Calculated properties

Compound & Symmetry & Method & Remark & Result & experiment \\
\hline
tetragonal VAg$_3$S$_4$ & I$\bar{4}$2m, #121 & r2SCANh & - & calculated lowest direct bandgap 1.55 eV; calculated band-gap energy (incl. SOC) 1.03 eV; crystallographic density D$_x$ 4.69 g/cc; formation energy ΔE$_{cp}$ relative to the most competing phases 18 meV per atom & - \\
NaHf2N3 & P-3m1 & HSE06 hybrid DFT & - & calculated lowest direct bandgap 3.72 eV; calculated band-gap energy (incl. SOC) 2.89 eV & - \\
orthorhombic cadmium silicon phosphide & Pna2$_1$, #33 & HSE06 hybrid DFT & - & calculated lowest direct bandgap 2.44 eV & CdSiP2 (I-42d): smallest direct gap = 2.71 eV (300 K, reflectance spectra) \\
monoclinic strontium aluminate & P2$_1$, #4 & HSE06 hybrid DFT & - & calculated lowest direct bandgap 6.09 eV & band gap = 6.5 eV \\
monoclinic V$_4$Sn$_3$O$_{16}$ & C2/m, #12 & HSE06 hybrid DFT & - & calculated lowest direct bandgap 4.46 eV; calculated band-gap energy (incl. SOC) 4.35 eV & - \\
cubic RhPrTe & F$\bar{4}$3m, #216 & HSE06 hybrid DFT & 4f levels left out & calculated lowest direct bandgap 1.40 eV; calculated band-gap energy (incl. SOC) 1.16 eV & - \\
trigonal RhGa$_2$Bi$_3$O$_9$ & P$\bar{3}$, #147 & HSE06+D3 & - & calculated lowest direct bandgap 2.73 eV; calculated band-gap energy (incl. SOC) 2.63 eV; crystallographic density D$_x$ 7.94 g/cc; formation energy ΔE$_{cp}$ relative to the most competing phases 89 meV per atom & - \\
trigonal Zn$_2$BaN$_2$ & P$\bar{3}$m1, #164 & HSE06 hybrid DFT & - & calculated lowest direct bandgap 1.82 eV; calculated band-gap energy (incl. SOC) 1.81 eV; crystallographic density D$_x$ 6.70 g/cc; formation energy ΔE$_{cp}$ relative to the most competing phases 156 meV per atom & - \\
rhombohedral Cd$_2$Na$_2$S$_3$ & R$\bar{3}$m, #166 & HSE06+D3 & - & calculated lowest direct bandgap 2.57 eV; crystallographic density D$_x$ 4.41 g/cc & - \\
GaCsS$_2$-mC16 & C2/c, #15 & HSE06 hybrid DFT & - & calculated lowest direct bandgap 4.44 eV; calculated band-gap energy (incl. SOC) 4.42 eV & - \\
trigonal TiSO$_7$Se & P$\bar{3}$, #147 & HSE06 hybrid DFT & - & calculated lowest direct bandgap 4.00 eV; calculated band-gap energy (incl. SOC) 3.99 eV & - \\
triclinic Sn$_2$Cd$_2$Li$_4$SeS$_7$ & P1, #1 & HSE06 hybrid DFT & - & calculated lowest direct bandgap 2.81 eV; calculated band-gap energy (incl. SOC) 2.78 eV & - \\
rhombohedral SnIn$_4$Se$_2$S$_6$ & R3m, #160 & HSE06 hybrid DFT & - & calculated lowest direct bandgap 0.88 eV & - \\
cubic Bi$_{13}$O$_{20}$ & I23, #197 & HSE06 hybrid DFT & - & calculated lowest direct bandgap 2.49 eV; crystallographic density D$_x$ 9.10 g/cc; formation energy ΔE$_{cp}$ relative to the most competing phases 35 meV per atom & - \\
Ce2Ho3Pa3O16 & P-4m2 & HSE06 hybrid DFT & 4f levels left out & calculated lowest direct bandgap 3.56 eV & - \\
monoclinic Ga$_2$InTe$_3$ & C2/m, #12 & HSE06 hybrid DFT & - & calculated lowest direct bandgap 1.74 eV & - \\
monoclinic SrBaC$_3$ & P2$_1$/m, #11 & HSE06 hybrid DFT & - & calculated lowest direct bandgap 1.12 eV; calculated band-gap energy (incl. SOC) 1.00 eV & - \\
monoclinic Ta$_5$La$_4$PbRb$_3$O$_{21}$ & P2$_1$/m, #11 & HSE06 hybrid DFT & - & calculated lowest direct bandgap 5.10 eV & - \\
orthorhombic AgK$_3$Se & Pnma, #62 & HSE06 hybrid DFT & - & calculated lowest direct bandgap 1.86 eV; calculated band-gap energy (incl. SOC) 1.84 eV & - \\
orthorhombic Ba$_4$KRbSbAsO$_2$ & Pmma, #51 & HSE06 hybrid DFT & - & calculated lowest direct bandgap 0.96 eV; calculated band-gap energy (incl. SOC) 0.84 eV & - \\
BiHfTaO6 & P312 & HSE06 hybrid DFT & - & calculated lowest direct bandgap 4.13 eV; calculated band-gap energy (incl. SOC) 2.79 eV & - \\
trigonal Bi$_2$MnTeO$_{14}$Se$_2$ & P$\bar{3}$1c, #163 & HSE06 hybrid DFT & - & calculated lowest direct bandgap 3.44 eV; calculated band-gap energy (incl. SOC) 3.48 eV & - \\
monoclinic GaCH$_3$Te & C2, #5 & HSE06 hybrid DFT & - & calculated lowest direct bandgap 2.66 eV & - \\
Ac2MgHfSe6 & P21/c & HSE06 hybrid DFT & - & calculated lowest direct bandgap 2.53 eV & - \\